{"formula": "FeScO3", "sg": "P63cm", "xc": "r2SCAN+U", "net magnetization after relaxing the spin orientations [T]": 0.00, "net magnetic moment per magnetic atom with unconstrained spin directions [μ_B]": 0.00}
{"formula": "Co4Ge", "sg": "R-3m", "xc": "DFT-r2SCAN", "heat of formation [eV/atom]": 0.0}
{"formula": "L12 Ti3Al", "sg": "Pm-3m", "experiment": "Ti3Al (P63/mmc): volume 16.72 Å³/atom (300 K, diffraction)", "xc": "DFT-r2SCAN", "volume [Å3/atom]": 17}
{"formula": "ZrNbMn3Al", "sg": "P6_3mc", "case": "double counting: fixed, bands: r2scan, kelvin: 600", "xc": "r2SCAN+DMFT at 600 K with a fixed double counting", "proportion of states on the magnetic ions at the poorer edge of the DMFT band gap, defined as 0 if the gap is absent or set by a broad band [%]": 0.00}
{"formula": "NiRh2O4", "sg": "Imma", "xc": "r2SCAN+U", "remark": "with a gain too small to trust", "turn angle per unit length of the magnetic spiral [° per nm]": 223, "spin-spiral period [angstrom]": 16, "angular deviation δθ from collinearity for the nearest twisted spin pair in the magnetic spiral [deg]": 76}
{"formula": "HfTe2", "sg": "R-3m", "xc": "rev-vdW-DF2", "heat of formation [eV/atom]": -0.8}
{"formula": "Zn4O2NF", "sg": "I-4", "xc": "DFT-HSE06", "calculated bandgap [eV]": 2.1}
{"formula": "Sc3WN5", "sg": "P1", "xc": "DFT-r2SCAN", "net spin moment [μB/atom]": 0.0}
{"formula": "CdSnSb2 (11-1)", "sg": "P2_1/c", "xc": "r2SCAN+rVV10", "remark": "perhaps lowered by a distortion", "surface formation energy [J/m²]": 0.4}
{"formula": "Zr3Se5", "sg": "C2/m", "xc": "r2SCAN+rVV10", "heat of formation [eV/atom]": -1.6}
{"formula": "CdAlSbSe", "sg": "R3m", "xc": "r2SCAN+rVV10", "heat of formation [eV/atom]": -0.5}
{"formula": "CrMoO5", "sg": "P-1", "xc": "r2SCAN+U", "shear modulus G [GPa]": 24, "Young modulus [GPa]": 59}